Simulation summary

CdIn2S4 in Fd-3m / PET-OMat-S (machine-learned potential) / average volume per atom 23.9 Å^3/atom; vs measured: volume = 22.48 Å³/atom (diffraction)
Ge3SiO8 in C2/m, +2.25% uniaxial strain along [100] / rigid-ion Morse (force field) / average volume per atom 9.2 Å^3/atom
AsCu3 in Pm-3m / MACE-MPA-0 (machine-learned potential) / average volume per atom 13.3 Å^3/atom; vs measured: AsCu3 (P-3c1): volume = 13.48 Å³/atom (diffraction)
ordered HgS$_{0.5}$Te$_{0.25}$Se$_{0.25}$ in P$\bar{4}$m2, no. 115, under biaxial strain of +2.4% in the (110) plane / CHGNet 0.3.0 (machine-learned potential) / average volume per atom 30.2 Å^3/atom
Cu$_2$HfIn$_2$O$_8$Sn in Imm2, no. 44 / r2SCAN / average volume per atom 12.8 Å^3/atom
ordered Ba$_{0.5}$Sr$_{0.5}$TiO$_3$ in P4/mmm, no. 123, -0.75% [001] uniaxial strain / PET-OMAD-S (machine-learned potential) / average volume per atom 12.1 Å^3/atom
ordered Hf$_{0.5}$Ti$_{0.5}$S$_2$ in P2/m, no. 10 / PBE+D3(BJ) / average volume per atom 19.8 Å^3/atom
La2ScAlO6 in P-6m2 / LDA / average volume per atom 13.8 Å^3/atom
ordered In$_{0.75}$Ga$_{0.25}$Sb$_{0.25}$As$_{0.75}$ in Pm, no. 6, under biaxial strain of -2.25% in the (001) plane / PBE+D3 / average volume per atom 28.4 Å^3/atom
Hf2ZrNb2N5 in R-3m / MACE-MPA-0 (machine-learned potential) / average volume per atom 11.5 Å^3/atom
InGa3Se4 in P3m1, -1.5% uniaxial strain along [11-20] / PET-OMat-S+D3(BJ) (machine-learned potential) / average volume per atom 25.4 Å^3/atom
ordered Ge$_{0.25}$Si$_{0.75}$ in P2$_1$/m, no. 11, pressurized to 1.5 GPa / Tersoff (force field) / average volume per atom 20.3 Å^3/atom
ordered Cd$_{0.4}$Zn$_{0.6}$S in R3m, no. 160, under biaxial strain of -1% in the (11$\bar{2}$0) plane / WC / average volume per atom 21.0 Å^3/atom
CsF$_2$N$_2$Re in C2/c, no. 15 / PET-OMat-S+D3(BJ) (machine-learned potential) / average volume per atom 19.3 Å^3/atom
AlAuSe$_2$ in Pmn2$_1$, no. 31, -1.2% [100] uniaxial strain / PET-OMat-S+D3(BJ) (machine-learned potential) / average volume per atom 23.2 Å^3/atom
rutile niobium(IV) oxide / MACE-MPA-0 (machine-learned potential) / average volume per atom 12.2 Å^3/atom; vs measured: NbO2 (I41/a): volume = 11.69 Å³/atom (diffraction)
AuIn2 in Fm-3m / PBE+D3(BJ) / average volume per atom 23.6 Å^3/atom; vs measured: volume = 22.91 Å³/atom (diffraction)
ordered Sc$_{0.8}$Al$_{0.1}$Ga$_{0.1}$N in R$\bar{3}$m, no. 166 / PBE / average volume per atom 11.1 Å^3/atom
α-Si3N4 in P31c, -0.5% uniaxial strain along [11-20] / GFN1-xTB (tight binding) / average volume per atom 11.4 Å^3/atom; vs measured: unstrained Si3N4 (P31c): volume = 10.49 Å³/atom (diffraction)
ordered InGa$_{0.5}$Al$_{0.5}$O$_3$ in P$\bar{6}$m2, no. 187, under biaxial strain of +2% in the (11$\bar{2}$0) plane / MACE-MPA-0 (machine-learned potential) / average volume per atom 11.9 Å^3/atom
AsGa$_3$P$_2$ in Cc, no. 9 / PBE / average volume per atom 22.1 Å^3/atom
Sr2NiMoO6 in Fm-3m, +2% biaxial strain in the (001) plane / PBEsol / average volume per atom 12.2 Å^3/atom; vs measured: unstrained Sr2NiMoO6 (I4/m): volume = 12.16 Å³/atom (diffraction)
scandium sesquioxide in R$\bar{3}$c, no. 167 / PBE / average volume per atom 12.0 Å^3/atom; vs measured: Sc2O3 (Ia-3): volume = 11.89 Å³/atom (296 K, diffraction)
Hf4TiTa5Si6 in P3 / PBEsol / average volume per atom 16.5 Å^3/atom
niobium monophosphide in P$\bar{6}$m2, no. 187 / PET-OMat-S (machine-learned potential) / average volume per atom 16.2 Å^3/atom
ordered Hf$_{0.5}$Ti$_{0.5}$ in R$\bar{3}$m, no. 166 / PBE / average volume per atom 20.1 Å^3/atom
ordered HfSnS$_{3.5}$Te$_{0.5}$ in Cm, no. 8 / rev-vdW-DF2 / average volume per atom 24.7 Å^3/atom
YScSi2O7 in C2, -2% biaxial strain in the (001) plane / PBE / average volume per atom 12.2 Å^3/atom
PbTi2SnO6 in P4/mmm, at 6 GPa / PBEsol / average volume per atom 11.6 Å^3/atom
ZrGeTe in P4/nmm / PBE / average volume per atom 22.0 Å^3/atom; vs measured: volume = 21.42 Å³/atom (diffraction)
ordered CuCl$_{0.5}$Br$_{0.5}$ in Amm2, no. 38 / PBEsol / average volume per atom 17.1 Å^3/atom
C$_5$Cr$_4$Nb in R$\bar{3}$m, no. 166 / PET-OMat-S (machine-learned potential) / average volume per atom 9.1 Å^3/atom